{"compound": "Tl2TaNbS5O", "space_group": "Pmmm", "system": "at 1 GPa", "method": "PBEsol", "V/N [Å³ per atom]": 21}
{"compound": "Sr2ZrSnO6", "space_group": "Amm2", "method": "rigid-ion Morse (force field)", "remark": "doubtful", "V/N [Å³ per atom]": 14}
{"compound": "Li2NbBiO6", "space_group": "R3", "system": "+2.4% biaxial strain in the (0001) plane", "method": "MACE-MPA-0 (machine-learned potential)", "V/N [Å³ per atom]": 13}
{"compound": "SrAl2TiO6", "space_group": "R32", "method": "PBEsol", "V/N [Å³ per atom]": 10}
{"compound": "ThPd2Si2", "space_group": "I4/mmm", "system": "biaxial ε_∥ = +1.6%, (001) plane", "method": "SevenNet-l3i5 (machine-learned potential)", "V/N [Å³ per atom]": 18}
{"compound": "ZrN", "space_group": "P63/mmc", "method": "PET-MAD-S 1.6 (machine-learned potential)", "V/N [Å³ per atom]": 13, "measured": "ZrN (Fm-3m): volume 11.99 Å³/atom (diffraction)"}
{"compound": "ScSn3Si4", "space_group": "Pm-3m", "system": "biaxial ε_∥ = +0.75%, (001) plane", "method": "PET-OMat-S (machine-learned potential)", "V/N [Å³ per atom]": 22}
{"compound": "Nb2WMoSi8", "space_group": "Cmm2", "method": "PBEsol", "V/N [Å³ per atom]": 14}
{"compound": "SiGe7", "space_group": "Pmm2", "method": "PBE", "V/N [Å³ per atom]": 23}
{"compound": "In4Ga3As3Sb4", "space_group": "Cm", "system": "at 1.5 GPa", "method": "PET-OMat-S (machine-learned potential)", "V/N [Å³ per atom]": 30}
{"compound": "WN", "space_group": "P63/mmc", "method": "PBEsol", "V/N [Å³ per atom]": 10, "measured": "WN (P-6m2): volume 10.23 Å³/atom (diffraction)"}
{"compound": "GeSi5C6", "space_group": "P3m1", "method": "PBEsol", "V/N [Å³ per atom]": 11}
{"compound": "GeSc2Se2Te2", "space_group": "R-3m", "method": "SevenNet-l3i5 (machine-learned potential)", "V/N [Å³ per atom]": 30}
{"compound": "Ca4P2O", "space_group": "I4/mmm", "system": "+0.75% biaxial strain in the (110) plane", "method": "rev-vdW-DF2", "V/N [Å³ per atom]": 22}
{"compound": "Mg4HfSnSi2N8", "space_group": "P1", "method": "PET-OMat-S (machine-learned potential)", "V/N [Å³ per atom]": 13}
{"compound": "galena (PbS)", "space_group": "Fm-3m", "method": "PBEsol", "V/N [Å³ per atom]": 26, "measured": "volume 25.86 Å³/atom (120 K, diffraction)"}
{"compound": "WMoO6", "space_group": "Cmmm", "method": "PET-MAD-S 1.6 (machine-learned potential)", "V/N [Å³ per atom]": 15}
{"compound": "SnWO5", "space_group": "Pmm2", "method": "CHGNet 0.3.0 (machine-learned potential)", "remark": "doubtful", "V/N [Å³ per atom]": 13}
{"compound": "Al2GaNP2", "space_group": "P3m1", "system": "at a pressure of 3 GPa", "method": "PET-OMAD-S+D3(BJ) (machine-learned potential)", "V/N [Å³ per atom]": 16}
{"compound": "LaLuO3", "space_group": "P3m1", "system": "biaxial ε_∥ = +1%, (0001) plane", "method": "PBEsol", "V/N [Å³ per atom]": 14}
{"compound": "fluorite-type SrCl2", "space_group": "Fm-3m", "method": "r²SCAN+D3(BJ)-ATM", "V/N [Å³ per atom]": 28, "measured": "volume 28.30 Å³/atom (diffraction)"}
{"compound": "Si2CGe", "space_group": "R3m", "method": "PBEsol", "V/N [Å³ per atom]": 15}
{"compound": "3C-SiC", "space_group": "F-43m", "method": "LDA", "V/N [Å³ per atom]": 10, "measured": "volume 10.35 Å³/atom (diffraction)"}
{"compound": "MnS", "space_group": "I-4m2", "system": "-0.75% biaxial strain in the (001) plane", "method": "PBE", "V/N [Å³ per atom]": 20, "measured": "unstrained MnS (F-43m): volume 21.95 Å³/atom (diffraction)"}